Comparing methods with experiment: electron mass

CsCl-type CsI. Experiment gives 0.42 m_e (CsCl type, band mass, not polaron mass) and 0.96 m_e (CsCl type, polaron mass). Calculations give 0.32 m_e with GLLB-SC, 0.263 m_e with DFT-LDA and 0.299 m_e with r²SCAN.

CdO (Fm-3m). In the lab it is 0.2 m_e (300 K). Calculations give 0.17 m_e with HSE06 with spin–orbit coupling.

AlSb (F-43m). Experiment gives 0.39 m_e (zincblende), 0.3 m_e (mean value) and 0.4 m_e (zincblende). Calculations give 0.333 m_e with GGA-PBE, 0.306 m_e with r²SCAN and 0.325 m_e with DFT-LDA.

zinc-blende InP (F-43m). In the lab it is 0.077 m_e (at Γ), 0.0795 m_e (cubic, Gamma valley, low temperature) and 0.08 m_e (300 K). Calculations give 0.037 m_e with GGA-PBE, 0.075 m_e with r²SCAN and 0.121 m_e with mBJ.

4H-SiC. Experiment gives 0.36 m_e (4H, conductivity) and 0.4 m_e (4H, per valley with 3 valleys, used for Richardson constant on (0001)). Calculations give 0.36 m_e with HSE06 with spin-orbit coupling where it matters, over all directions, 0.355 m_e with GGA-PBE and 0.357 m_e with DFT-LDA.

γ-CuI (F-43m). In the lab it is 0.3 m_e (quoted handbook value). Calculations give 0.152 m_e with GGA-PBE, 0.134 m_e with DFT-LDA and 0.143 m_e with GGA-PBEsol.

rock-salt PbS. Measurements give 0.16 m_e (halite, density-of-states) and 0.1 m_e. Calculations give 0.143 m_e with DFT-LDA, 0.174 m_e with r²SCAN and 0.136 m_e with GGA-PBEsol.

zinc-blende GaN (F-43m). Measurements give 0.15 m_e (zincblende, band edge). Calculations give 0.195 m_e with HSE, 0.217 m_e with mBJ and 0.173 m_e with r²SCAN.

rock-salt SrO (Fm-3m). In the lab it is 0.77 m_e (polaron, Hall mobility). Calculations give 0.502 m_e with HSE, 0.521 m_e with GGA-PBE and 0.499 m_e with GGA-PBEsol.

anatase TiO2 (I41/amd). In the lab it is 1 m_e (anatase, single crystal). Calculations give 0.607 m_e with HSE, 0.562 m_e with GGA-PBEsol and 0.536 m_e with DFT-LDA.

15R-SiC. Experiment gives 1 m_e (15R). Calculations give 0.345 m_e with GGA-PBEsol, 0.348 m_e with r²SCAN and 0.342 m_e with DFT-LDA.

tetragonal TlSe. Measurements give 0.3 m_e (tetragonal, density-of-states). Calculations give 0.23 m_e with r2SCAN+rVV10 and 0.25 m_e with r²SCAN.

beta-Ga2O3 (C2/m). Measurements give 0.28 m_e (β, single crystal, approximate). Calculations give 0.28 m_e with HSE06 with spin-orbit coupling where it matters, over all directions, 0.27 m_e with r2SCAN, without spin-orbit coupling, over all directions and 0.27 m_e with r²SCAN.

Sb2Se3 (Pnma). In the lab it is 2.2 m_e. Calculations give 0.161 m_e with DFT-LDA, 0.177 m_e with RPBE+D3 and 0.182 m_e with r2SCAN+D3(BJ).

beta-Mg2Si. Measurements give 0.46 m_e and 0.45 m_e (quoted in a review). Calculations give 0.29 m_e with r²SCAN.

3C-SiC (F-43m). Measurements give 0.32 m_e (3C, conductivity), 0.31 m_e (zincblende) and 0.345 m_e (cubic, average mass at X valley). Calculations give 0.321 m_e with mBJ, 0.293 m_e with DFT-LDA and 0.288 m_e with GGA-PBEsol.